Simulation summary

Experiment gives unstrained As2Se3 (P21/c) a volume of 25.93 Å³/atom (diffraction). We ran HSE06+D3 on arsenic triselenide (As2Se3) in R-3m (+2.4% biaxial strain in the (0001) plane) and found that its atomic volume is 23.3 Å^3/atom.

Experimentally, Sc2Se3 (Fddd) has a band gap of 2.13 eV. When scandium(III) selenide (Sc2Se3) in R-3c is calculated with HSE06, the calculated band gap is 2.01 eV.

We ran PBEsol on AlInN2 in P3m1 (-0.8% uniaxial strain along [1-100]) (remark: without LO-TO splitting) and found that its top zone-centre optical mode is 709 cm^-1.

We ran r2SCAN on AlBO4Zn in I-4 (-1.6% biaxial strain in the (001) plane) and found that its strain energy per atom is 3.205 meV per atom and its average in-plane normal stress (+ tensile, − compressive) is -3.161 GPa.

When BaFNiP in P4/nmm (+0.8% biaxial strain in the (001) plane) is calculated with BEEF-vdW, the atomic volume is 19.5 Å^3/atom.

When Mg2SeTe in P4/mmm is calculated with LAK, the calculated band gap is 1.30 eV.

We ran HSE06 on NaH3N3C3O3Cl in R3m and found that its calculated band gap is 6.40 eV.

When Nb4Pt in Fmmm is calculated with HSE06, the atomic volume is 17.2 Å^3/atom.

We ran HSE06 on Cd3S2SeTeZn in Cm and found that its calculated band gap is 1.05 eV.

We ran r2SCAN+D3(BJ) on CaI6Th in C2/m and found that its enthalpy of formation is -1.83 eV/atom.

We ran HSE06 on OSc6Sn2 in Fm-3m (remark: doubtful: it includes the strain energy of another functional's geometry) and found that its enthalpy of formation is -1.05 eV/atom.

We ran r2SCAN on BiCaCdK2Sb in I212121 and found that its atomic volume is 35.6 Å^3/atom.

We ran rigid-ion Morse (force field) on O7Si2SrTi in Cmcm (+1.5% uniaxial strain along [001]) and found that its strain energy per atom is 2.392 meV per atom and its uniaxial stress σ (positive in tension) is 4.136 GPa.

When AgAuCu2 in I4/mmm is calculated with EAM (force field), the elastic stiffness coefficient c44 is 60.44 GPa, the Poisson's ratio νH in the Hill approximation is 0.393, the polycrystalline longitudinal elastic wave velocity vl is 3.663 km/s, the isotropic aggregate VS is 1.536 km/s and the Debye temperature from elastic wave velocities is 211.6 K.

When Al4InN2P3 in R3m (+1% biaxial strain in the (10-10) plane) is calculated with r2SCAN+rVV10, the atomic volume is 17.4 Å^3/atom.

When PtSe6SnTi in P312 is calculated with HSE06, the calculated band gap is 0.82 eV.

We ran RPA@r2SCAN on TaNb2SiC4 in P3m1 and found that its enthalpy of formation is 0.06 eV/atom.

We ran HSE06 on PdTa in P4/nmm (remark: without LO-TO splitting) and found that its top zone-centre optical mode is 204 cm^-1.

When BBr2KMg2O3 in R32 is calculated with SevenNet-0 (machine-learned potential), the Voigt–Reuss–Hill shear modulus is 10.66 GPa, the VRH Young's modulus is 27.65 GPa, the elastic stiffness coefficient c11 is 70.15 GPa, the elastic stiffness coefficient c12 is 24.10 GPa, the elastic stiffness coefficient c13 is 12.07 GPa and the elastic stiffness coefficient c33 is 17.87 GPa.

We ran MACE-MPA-0 (machine-learned potential) on LiO2Y in P63/mmc and found that its elastic stiffness coefficient c44 is 2.44 GPa and its Poisson's ratio νH in the Hill approximation is 0.385.

Experimentally, unstrained Fe3Ge (Fm-3m) has a saturation moment per atom of 1.323 μB (saturation magnetisation). We ran WC on D03 Fe3Ge (-1.2% uniaxial strain along [111]) and found that its magnetic moment is 1.51 μB/atom.

Measurements on unstrained SrO (Fm-3m) find an electronic permittivity of 3.31 (square of refractive index) and a refractive index of 1.87 (at 589.3 nm, 293 K). When rock-salt strontium oxide in Fm-3m (-2.4% biaxial strain in the (110) plane) is calculated with PBEsol, the lowest ω_opt(Γ) (< 0 if imaginary) is 202.4 cm^-1, the ⟨ε∞⟩ is 3.908 and the direction-averaged n(0) is 1.977.

When Cs2TlVSe4 in I-42m (-2.25% uniaxial strain along [110]) is calculated with MACE-MPA-0+D3(BJ) (machine-learned potential), the strain energy per atom is 0.353 meV per atom and the uniaxial stress σ (positive in tension) is -0.142 GPa.

We ran r2SCAN on AgCu4Y in F-43m and found that its atomic volume is 14.8 Å^3/atom.